Computed values

Calculations on TiPdSi2 (Pmn2_1) (+0.5% uniaxial strain along [001]) with GGA-PBE yield a density of states within about 0.2 eV of the Fermi level of 0.414 states/eV per atom.

With r²SCAN, we obtain for CoTe (P6_3/mmc) a density of states within about 0.2 eV of the Fermi level of 0.705 states/eV per atom and a mean Fermi velocity of 3.569 10⁵ m/s.

With r²SCAN, we obtain for V2ZrTi2N5 (Cm) a density of states within about 0.2 eV of the Fermi level of 0.605 states/eV per atom.

With GGA-PBEsol, we obtain for GaAg (Pm-3m) a density of states within about 0.2 eV of the Fermi level of 0.358 states/eV per atom, a mean Fermi velocity of 11.57 10⁵ m/s, an elastic constant C11 of 72.97 GPa, an elastic constant C12 of 89.98 GPa and an elastic constant C44 of 4.89 GPa.

With PBEsol+D3(BJ), we obtain for Mg2Pb (P-3m1) a density of states within about 0.2 eV of the Fermi level of 0.333 states/eV per atom.

Calculations on HgSe (P6_3/mmc) with PBE+D3(BJ) yield a density of states within about 0.2 eV of the Fermi level of 0.316 states/eV per atom, a mean Fermi velocity of 5.081 10⁵ m/s and an energy relative to the zinc blende structure of 139.4 meV/atom.

Calculations on La2RuCuSb4 (P-4m2) with GGA-PBEsol yield a density of states within about 0.2 eV of the Fermi level of 0.736 states/eV per atom and a largest spin moment on one atom of 0.000 μB.

Calculations on hexagonal Cr2N (+1.5% biaxial strain in the (0001) plane) with r²SCAN+rVV10 yield a density of states within about 0.2 eV of the Fermi level of 0.942 states/eV per atom.

With r²SCAN+rVV10, we obtain for SbNbS4 (P-6m2) a density of states within about 0.2 eV of the Fermi level of 0.617 states/eV per atom.

With r²SCAN, we obtain for tetragonal perovskite SrRuO3 (I4/mcm) a density of states within about 0.2 eV of the Fermi level of 0.271 states/eV per atom, a spin polarisation near the Fermi level of -89.24 % and a largest spin moment on one atom of 1.137 μB. In the lab, SrRuO3 (Pnma) shows an ordered moment of 1.4 μB (for Ru, neutron powder diffraction).

With GGA-PBE, we obtain for MnNi2Zn (Pmmm) a density of states within about 0.2 eV of the Fermi level of 0.441 states/eV per atom, a mean Fermi velocity of 4.521 10⁵ m/s, a spin polarisation near the Fermi level of 3.13 % and a largest spin moment on one atom of 3.421 μB.

Calculations on HfZrN2 (Pmmn) (-2% biaxial strain in the (001) plane) with r²SCAN yield a density of states within about 0.2 eV of the Fermi level of 0.233 states/eV per atom and a mean in-plane stress, positive in tension of -13.16 GPa.

Calculations on WSiC2 (P6_3mc) (-1.5% biaxial strain in the (0001) plane) with GGA-PBE yield a density of states within about 0.2 eV of the Fermi level of 0.481 states/eV per atom, an energy relative to the unstrained cell of 7.802 meV/atom and a mean in-plane stress, positive in tension of -7.216 GPa.

Calculations on B2 RuAl with r²SCAN+rVV10 yield a density of states within about 0.2 eV of the Fermi level of 0.753 states/eV per atom, a mean Fermi velocity of 5.844 10⁵ m/s, a shear modulus (Hill average) of 120.0 GPa, a Young's modulus (Hill average) of 306.3 GPa, an elastic constant C11 of 354.2 GPa and an elastic constant C12 of 165.7 GPa. When it is measured, the shear modulus is 106 GPa (polycrystal, experimental column of Table 8) and the Young's modulus is 271 GPa (polycrystal, experimental column of Table 8).

Calculations on SnWS5 (I4mm) with GGA-PBEsol yield a density of states within about 0.2 eV of the Fermi level of 0.389 states/eV per atom.

Calculations on MgPb (Pmma) (+3% biaxial strain in the (001) plane) with r²SCAN yield a density of states within about 0.2 eV of the Fermi level of 0.410 states/eV per atom and a mean in-plane stress, positive in tension of 0.708 GPa.